At the GGA-PBEsol level, cubic rubidium hexafluorotantalate(V) (space group Fm-3m, #225) (-1% [001] uniaxial strain) shows a static dielectric constant of 3.6.
At the r²SCAN level, Si7Sn (space group I-42m) shows a lowest optical phonon at the zone centre (negative if imaginary) of 117.4 cm⁻¹, a mean lattice thermal conductivity at 300 K of 42.51 W/(m K), a lattice thermal conductivity across the c axis at 300 K of 44.37 W/(m K), a lattice thermal conductivity along the c axis at 300 K of 38.79 W/(m K) and a mean lattice thermal conductivity at 300 K with a single isotope of each element of 46.39 W/(m K).
At the Stillinger-Weber (force field) level, tiemannite (mercury(II) selenide) (-3% biaxial strain parallel to (111)) shows a volume of 27.2 Å³/atom. Experimentally, unstrained HgSe (F-43m) has a volume of 28.07 Å³/atom (diffraction).
According to PET-OMAD-S (machine-learned potential), B1 indium mononitride (-1% [111] uniaxial strain) has a lowest optical phonon at the zone centre (negative if imaginary) of 296.5 cm⁻¹.
At the r²SCAN level, tetragonal Al1 Ga1 P2 (space group P-4m2, #115) (-2.4% biaxial strain parallel to (110)) shows a lattice constant a of 3.861 Å, a lattice constant c of 10.64 Å, a density of 3.324 g/cm³, a mean distance to the nearest neighbour of 2.343 Å, a shortest distance from Ga to its first shell of neighbours of 2.342 Å and a longest distance from Ga to its first shell of neighbours of 2.346 Å.
According to GGA-PBEsol, orthorhombic Nb1 Si1 Ta2 (space group Ama2, #40) (+1% biaxial strain parallel to (010)) has a volume of 16.4 Å³/atom.
According to GGA-PBEsol, monoclinic Cd2 Pb4 S1 Se3 Te2 (space group Cm, #8) has a transverse speed of sound in a polycrystal of 1.639 km/s and an elastic Debye temperature of 181.6 K.
According to r²SCAN, rhombohedral As2 Be1 Cs4 (space group R-3m, #166) (remark: without LO-TO splitting) has a highest zone-center phonon frequency of 778 cm-1.
According to DFT-LDA, monoclinic Ge1 H6 Rb2 Si1 (space group Pm, #6) has a bulk modulus of 17 GPa.
At the GGA-PBEsol level, monoclinic B1 Ga3 P4 (space group Cm, #8) shows a Vickers hardness (empirical estimate) of 9.556 GPa, a longitudinal speed of sound in a polycrystal of 6.698 km/s, a transverse speed of sound in a polycrystal of 3.965 km/s and an elastic Debye temperature of 501.4 K.
At the GFN1-xTB (tight binding) level, orthorhombic B4 In1 N5 (space group Imm2, #44) (remark: doubtful: it relaxed to a cell whose proportions differ from the given one's by over 8%) shows a volume of 7.8 Å³/atom.
According to MACE-MPA-0 (machine-learned potential), monoclinic Cr1 Fe1 Mn2 Ti2 (space group C2/m, #12) has a formation energy of -0.27 eV/atom.
At the PET-MAD-S 1.6 (machine-learned potential) level, C15 TaV2 (space group Fd-3m) shows a volume of 14.9 Å³/atom. In the lab, it shows a volume of 15.29 Å³/atom (diffraction).
According to r²SCAN, tetragonal Cs1 Mg4 P3 (space group P4/mmm, #123) has a lowest optical phonon at the zone centre (negative if imaginary) of 41.34 cm⁻¹, a mean electronic relative permittivity of 5.799 and a long-wavelength refractive index (mean over directions) of 2.408.
At the MACE-MPA-0 (machine-learned potential) level, C54 titanium disilicide (space group Fddd, #70) (+1.2% [100] uniaxial strain) (remark: without LO-TO splitting) shows a highest zone-center phonon frequency of 365 cm-1.
At the MACE-MPA-0 (machine-learned potential) level, rhombohedral Cs2 N2 Se1 (space group R-3m, #166) (remark: doubtful: it relaxed to a cell whose proportions differ from the given one's by over 8%) shows a formation energy of -0.67 eV/atom.
According to MACE-MPA-0 (machine-learned potential), monoclinic As2 Nb3 P2 Ta1 (space group Cm, #8) (-1.2% biaxial strain parallel to (001)) has a lowest optical phonon at the zone centre (negative if imaginary) of 111.0 cm⁻¹.
According to r2SCAN+D3(BJ), monoclinic dialuminum triselenide (space group Cm, #8) has a lattice constant a of 6.486 Å, a lattice constant b of 3.746 Å, a lattice constant c of 9.402 Å, a density of 4.230 g/cm³, a mean distance to the nearest neighbour of 2.408 Å and a mean distance from Se to its nearest neighbour of 2.410 Å. Measurements on Al2Se3 (α) find a density of 3.91 g/cm³.
According to OFR2, tetragonal Cu2 Sn1 Ti1 (space group P4/mmm, #123) has a volume of 15.1 Å³/atom.
According to GGA-PBEsol, monoclinic Ga1 In3 P1 Sb3 (space group Pm, #6) has a lowest optical phonon at the zone centre (negative if imaginary) of 25.67 cm⁻¹.
According to HSE06+D3, rhombohedral H1 I1 S1 Ti1 (space group R3m, #160) has a lowest optical phonon at the zone centre (negative if imaginary) of 137.8 cm⁻¹.
According to MACE-MPA-0 (machine-learned potential), Mg2Si2PSbAs2 (space group C2) (+1.5% biaxial strain in the (001) plane) has an energy relative to the unstrained cell of 3.334 meV/atom and a mean in-plane stress, positive in tension of 1.433 GPa.
At the GGA-PBEsol level, rhombohedral C2 Ge2 Si3 (space group R3m, #160) shows a formation energy of 0.39 eV/atom.
At the PET-MAD-S 1.6 (machine-learned potential) level, tetragonal Ru1 Sc4 (space group I4/m, #87) shows a bulk modulus of 65 GPa.
According to optB88-vdW, tetragonal Ag5 Hf1 (space group P4/mmm, #123) (+2% biaxial strain parallel to (001)) (remark: doubtful) has an energy relative to the unstrained cell of 3.874 meV/atom.
At the PET-OMAD-S (machine-learned potential) level, zircon-type scandium orthovanadate shows an elastic constant C44 of 23.81 GPa, a Poisson's ratio (Hill average) of 0.369, a longitudinal speed of sound in a polycrystal of 7.433 km/s, a transverse speed of sound in a polycrystal of 3.383 km/s and an elastic Debye temperature of 501.4 K.
According to HSE, tetragonal Cd1 Mg1 Zn2 (space group I-4m2, #119) has a calculated band gap of 0.00 eV.
At the HISS level, SrCaSb4 (space group P-1) (+0.5% biaxial strain in the (001) plane) shows an energy relative to the unstrained cell of 0.410 meV/atom and a mean in-plane stress, positive in tension of 0.413 GPa.
At the optB86b-vdW level, tetragonal Cd1 F4 Mg1 (space group I41md, #109) shows a mean electron effective mass of 0.51 m_e.
At the GGA-PBEsol level, monoclinic Cu1 La1 S3 Sn1 (space group P21/m, #11) (-2% biaxial strain parallel to (001)) shows an energy relative to the unstrained cell of 3.589 meV/atom and a mean in-plane stress, positive in tension of -1.302 GPa.
At the r²SCAN level, tetragonal Hf2 Mo1 Pt1 (space group P4/mmm, #123) shows a phonon-limited resistivity at 300 K of 16.9 μΩ cm.
According to M06-SX, monoclinic Ag1 Ba2 Br5 (space group C2/c, #15) has a calculated smallest direct gap of 3.982 eV.